{"formula": "Br2 Cs1 F1 Sn1", "sg": "P2_1/m", "case": "pressure: 1.5 GPa", "xc": "HSE03+SOC", "V/N [Å³/atom]": 30}
{"formula": "PdCoO2 delafossite", "case": "under biaxial strain of +1.2% in the (0001) plane", "xc": "PBEsol", "V/N [Å³/atom]": 10}
{"formula": "Si3 Sn1", "sg": "P-3m1", "case": "pressure: 3 GPa", "xc": "PBEsol", "V/N [Å³/atom]": 22}
{"formula": "Cu2 Mg1 Sr1", "sg": "R-3m", "xc": "r2SCAN+SOC", "V/N [Å³/atom]": 23}
{"formula": "Hf1 N1 V2", "sg": "P4/nmm", "xc": "HSE06", "V/N [Å³/atom]": 13}
{"formula": "Br2 Cs2 F4 Ge1", "sg": "I4/mmm", "xc": "LDA", "V/N [Å³/atom]": 26}
{"formula": "Mo2 V3", "sg": "R-3m", "case": "pressure: 3 GPa", "xc": "mBEEF", "V/N [Å³/atom]": 14}
{"formula": "Te1 Ti1", "sg": "Pnma", "xc": "HSE06", "V/N [Å³/atom]": 21, "experimental value": "Te1 Ti1 (P63/mmc): volume = 20.34 Å³/atom (diffraction)"}
{"formula": "Hf5Pt3", "sg": "P-4m2", "xc": "PET-MAD-S 1.6 (machine-learned potential)", "V/N [Å³/atom]": 19}
{"formula": "Ag1 Au1 O2 Pb1", "sg": "C2/c", "xc": "MACE-MPA-0 (machine-learned potential)", "V/N [Å³/atom]": 19}
{"formula": "Mo1 Si4 V1", "sg": "C2/m", "xc": "PBEsol", "V/N [Å³/atom]": 13}
{"formula": "O2 Rb1 Sc1", "sg": "P6_3/mmc", "case": "uniaxial strain ∥ [1-100]: +2%", "xc": "CAM-B3LYP", "V/N [Å³/atom]": 15, "experimental value": "unstrained O2 Rb1 Sc1 (P63/mmc): volume = 14.63 Å³/atom (diffraction)"}
{"formula": "F1 H3 K4", "sg": "I4/mmm", "case": "pressure: 3 GPa", "xc": "r²SCAN", "V/N [Å³/atom]": 19}
{"formula": "Al1 As2 Ga1 In2 Sb2", "sg": "Pm", "case": "under biaxial strain of +1.5% in the (001) plane", "xc": "r²SCAN", "V/N [Å³/atom]": 29}
{"formula": "F6 Ge1 K1 Li1", "sg": "P312", "xc": "r2SCAN+D3(BJ)-ATM", "V/N [Å³/atom]": 14}
{"formula": "In4Bi", "sg": "P-3m1", "xc": "r2SCAN+SOC", "V/N [Å³/atom]": 28}
{"formula": "CdI2-type NiO2", "case": "uniaxial strain ∥ [1-100]: -0.8%", "xc": "r2SCAN+D3(BJ)", "V/N [Å³/atom]": 10}
{"formula": "MoRh6Si", "sg": "P4/mmm", "xc": "r²SCAN", "V/N [Å³/atom]": 14}
{"formula": "Ag2 In2 S3 Te1", "sg": "C2", "xc": "LDA", "V/N [Å³/atom]": 25}
{"formula": "Al6 Y1 Zr1", "sg": "P-6m2", "xc": "r2SCAN+SOC", "V/N [Å³/atom]": 18}
{"formula": "O3 S1", "sg": "P6_322", "xc": "TM", "V/N [Å³/atom]": 8, "experimental value": "O3 S1 (Pna21): volume = 14.34 Å³/atom (diffraction)"}
{"formula": "Ag3 Sn1", "sg": "P6_3/mmc", "xc": "PBEsol", "V/N [Å³/atom]": 18, "experimental value": "Ag3 Sn1 (Pmmn): volume = 18.49 Å³/atom (diffraction)"}
{"formula": "Ba1 Ca1 Se4 Sr2", "sg": "Cmmm", "case": "under biaxial strain of +1.5% in the (010) plane", "xc": "LDA", "V/N [Å³/atom]": 30}
{"formula": "Pt1 Ta4", "sg": "Fmmm", "xc": "HISS", "V/N [Å³/atom]": 17}
{"formula": "Hf2O", "sg": "Pnnm", "xc": "SCAN+rVV10", "V/N [Å³/atom]": 15}
{"formula": "Ge2 Hf1 Sn1", "sg": "P3m1", "xc": "r²SCAN", "V/N [Å³/atom]": 29}
{"formula": "D022 TaAl3", "sg": "I4/mmm", "case": "under biaxial strain of +1% in the (001) plane", "xc": "HSE06", "V/N [Å³/atom]": 16, "experimental value": "unstrained TaAl3 (I4/mmm): volume = 15.75 Å³/atom (293 K, diffraction)"}
{"formula": "Ba1 Ca1 S2 Se2 Sr2", "sg": "P2/m", "xc": "r²SCAN", "V/N [Å³/atom]": 30}
{"formula": "MgCu4Sn", "sg": "F-43m", "case": "-2% biaxial strain in the (001) plane", "xc": "r²SCAN", "V/N [Å³/atom]": 14}
{"formula": "Ba1 Ge2 Mg2", "sg": "I4/mmm", "xc": "BEEF-vdW", "V/N [Å³/atom]": 25, "experimental value": "volume = 24.71 Å³/atom (diffraction)"}
{"formula": "Hg1 Te6 Zn5", "sg": "P3m1", "xc": "PET-MAD-S 1.6+D3(BJ) (machine-learned potential)", "V/N [Å³/atom]": 29}
{"formula": "C54 TiGe2", "sg": "Fddd", "xc": "PET-OMat-S (machine-learned potential)", "V/N [Å³/atom]": 16, "experimental value": "volume = 15.97 Å³/atom (diffraction)"}